When Zr₂Hf₂Se₇Te (#8) (+1% uniaxial strain along [001]) is calculated with HSE06+D3(BJ), the calculated electronic band gap is 0.38 eV. When Sr2LuNbO6 (C2/m) is calculated with HSE06, the calculated electronic band gap is 4.82 eV. When C₂H₆Cl₅SeTa (#36) (+3.38% shear strain between [001] and [100]) is calculated with HSE06+D3(BJ), the calculated electronic band gap is 3.25 eV. When Bi₄Pb₄Se₅Te₅ (#6) (+1.6% biaxial strain in the (001) plane) is calculated with r2SCAN+rVV10, the calculated electronic band gap is 0.74 eV. When Al₂Ti₂HfN₅ (#166) is calculated with PBEsol, the calculated electronic band gap is 0.00 eV. We ran optPBE-vdW on NiPtRu₄ (#6) (Pm order) and found that its calculated electronic band gap is 0.00 eV. We ran HSE06 on Ta3WO6 (R3) and found that its calculated electronic band gap is 0.00 eV. We ran r2SCAN on ordered Cd₀.₆₂₅Hg₀.₃₇₅S (#156) (-0.8% biaxial strain in the (11-20) plane) and found that its calculated electronic band gap is 0.64 eV. We ran optB88-vdW+U+SOC on ZnAgGd₂ (#123) (-2% biaxial strain in the (001) plane) and found that its calculated electronic band gap is 0.00 eV. We ran GW (G₀W₀@HSE06) on HgCd₂Se₃ (#44) and found that its calculated electronic band gap is 1.05 eV. We ran PBE0 on calcium carbide (#139) (-3.6% biaxial strain in the (110) plane) and found that its calculated electronic band gap is 2.87 eV. When TiHfCa₃O₇ (#107) (at 16 GPa) is calculated with DD-PBE0, the calculated electronic band gap is 3.77 eV. In the lab, TiRu (Pm-3m) shows a band gap of 0 eV (B2, a metal, no gap). We ran SCAN on B2 TiRu (Pm-3m) and found that its calculated electronic band gap is 0.00 eV. We ran HSE06 on NpNa₅O₆ (#12) and found that its calculated electronic band gap is 3.28 eV. When Cr₅RbS₈ (#12) (+1% biaxial strain in the (001) plane) is calculated with HSE06, the calculated electronic band gap is 1.65 eV. We ran r2SCAN+D3(BJ) on V₅Ta₄ (#139) and found that its calculated electronic band gap is 0.00 eV. In experiments on unstrained SrIn2O4 (tunnel structure, Pnma), the band gap is 3.6 eV. When strontium indate (#166) (on the lattice of SrBi2O4) is calculated with M08-HX, the calculated electronic band gap is 4.55 eV. We ran SCC-DFTB+LJ (tight binding) on C₃₄H₄₄ (#2) (at 1.5 GPa) and found that its calculated electronic band gap is 1.86 eV. We ran rev-vdW-DF2 on C₁₈H₈N₄O₂ (#14) (at 2 GPa) and found that its calculated electronic band gap is 1.15 eV. We ran rev-vdW-DF2 on In₃ScSr₂O₈ (#166) and found that its calculated electronic band gap is 2.09 eV. When NaClF₆ (#148) is calculated with DD-r2SCANH, the calculated electronic band gap is 6.19 eV. When ordered Hf₀.₂₅Ti₀.₇₅O₂ (#89) is calculated with HSE06, the calculated electronic band gap is 3.86 eV. Experiment gives Cu2SrSiS4 (P3121) a band gap of 3.04 eV (powder, 295 K, diffuse reflectance). When Cu₂SrSiS₄ (#121) is calculated with evGW0@r2SCAN, the calculated electronic band gap is 2.39 eV. Measurements on unstrained Ga2O3 (α, corundum, R-3c) find a band gap of 5.1 eV. We ran HSE06 on corundum-type gallium(III) oxide (+0.75% shear strain between [0001] and [11-20]) and found that its calculated electronic band gap is 4.60 eV.